According to DFT-LDA, ZnAl2O4 spinel (Fd-3m) (+1.6% uniaxial strain along [001]) has a volume of 9 Å³ per atom. In the lab, unstrained ZnAl2O4 (Fd-3m) shows a volume of 9.44 Å³/atom (diffraction).
According to SevenNet-0 (machine-learned potential), InBN2 (P-4m2) (+1% biaxial strain in the (110) plane) has a volume of 10 Å³ per atom.